Benchmark for Sc(HPO4)(H2PO4)·H2O (P21/c)

Volume: expt.: 10.12 Å³/atom (173 K, diffraction) | calculated: r2SCAN 10.37 Å³/atom